Simulation summary

formula & symmetry & measured & method & remark & highest optical phonon frequency at Γ [cm^-1] \\
\hline
monoclinic CrO6Y2 & C2/c, monoclinic & - & DFT (r2SCAN) & without LO-TO splitting & 978 \\
hexagonal BaCuP & P-6m2, hexagonal & - & DFT (r2SCAN) & without LO-TO splitting & 232 \\
monoclinic MnSe4TiV & Cm, monoclinic & - & r2SCAN+U & without LO-TO splitting & 309 \\
Ag2FeF5 & Immm & - & r2SCAN+U & without LO-TO splitting & 507 \\
Sr2ScWO6 & P-1 & - & r2SCAN+U & has imaginary modes; without LO-TO splitting & 835 \\
tetragonal Cu4KS3 & P4/mmm, tetragonal & - & DFT (r2SCAN) & without LO-TO splitting & 291 \\
orthorhombic Ag2Se3Sn & Imm2, orthorhombic & - & r2SCAN+rVV10 & has imaginary modes; without LO-TO splitting & 247 \\
monoclinic La4O7Pd & C2/m, monoclinic & - & DFT (r2SCAN) & has imaginary modes; without LO-TO splitting & 559 \\
orthorhombic BCrMgO4 & Pnma, orthorhombic & - & r2SCAN+U & without LO-TO splitting & 1002 \\
monoclinic CuO8RhS2 & C2/m, monoclinic & - & DFT (r2SCAN) & without LO-TO splitting & 1199 \\
Tl3PbCl5 & P41 & - & r2SCAN+rVV10 & without LO-TO splitting & 198 \\
CsNdNb2O7 & Pmc21 & - & DFT (r2SCAN) & without LO-TO splitting & 942 \\
orthorhombic BMgO4Y & Pnma, orthorhombic & - & DFT (r2SCAN) & without LO-TO splitting & 1344 \\
orthorhombic BiO8Sc2Ta & Cmmm, orthorhombic & - & DFT (r2SCAN) & without LO-TO splitting & 796 \\
Mn(NO3)2 & Pa-3 & - & r2SCAN+U & without LO-TO splitting & 1470 \\
hexagonal BMg3N3 & P63/m, hexagonal & - & DFT (r2SCAN) & without LO-TO splitting & 1002 \\
Y2V2O7 & P-1 & - & r2SCAN+U & without LO-TO splitting & 857 \\
tetragonal GeSi3 & P-4m2, tetragonal & Si0.75Ge0.25 (diamond-type random alloy, Fd-3m): highest zone-centre phonon = 502 cm⁻¹ (film, 300 K, Raman scattering) & DFT (r2SCAN) & without LO-TO splitting & 494 \\
hexagonal C3GaNb4 & P63/mmc, hexagonal & - & DFT (r2SCAN) & without LO-TO splitting & 657 \\
monoclinic Ba2CaCuF14Mn2 & C2/c, monoclinic & - & r2SCAN+U & without LO-TO splitting & 619 \\
rhombohedral Cr2O6ScY & R3, rhombohedral & - & r2SCAN+U & without LO-TO splitting & 693 \\
monoclinic CuO7Y4 & C2/m, monoclinic & - & DFT (r2SCAN) & without LO-TO splitting & 606 \\
hexagonal H3LaS3 & P63/m, hexagonal & - & DFT (r2SCAN) & without LO-TO splitting & 2685 \\
monoclinic CrCuF5 & C2/m, monoclinic & - & r2SCAN+U & has imaginary modes; without LO-TO splitting & 623 \\
BaBPO5 & P3121 & - & DFT (r2SCAN) & without LO-TO splitting & 1193 \\
AuSO4 & Pbca & - & r2SCAN+rVV10 & without LO-TO splitting & 1329 \\
rhombohedral GeNiO3 & R-3, rhombohedral & - & r2SCAN+U & without LO-TO splitting & 707 \\
monoclinic FNZr & P21/c, monoclinic & - & DFT (r2SCAN) & without LO-TO splitting & 810 \\
monoclinic Al(OH)2I·2H2O & C2/c, monoclinic & - & r2SCAN+rVV10 & without LO-TO splitting & 3734 \\
TlSmP2Se6 & P21 & - & r2SCAN+rVV10 & without LO-TO splitting & 503 \\
orthorhombic IO5Rb3 & Cmcm, orthorhombic & - & DFT (r2SCAN) & has imaginary modes; without LO-TO splitting & 765 \\
monoclinic CdCu2GeS2Se2 & C2, monoclinic & - & DFT (r2SCAN) & without LO-TO splitting & 354 \\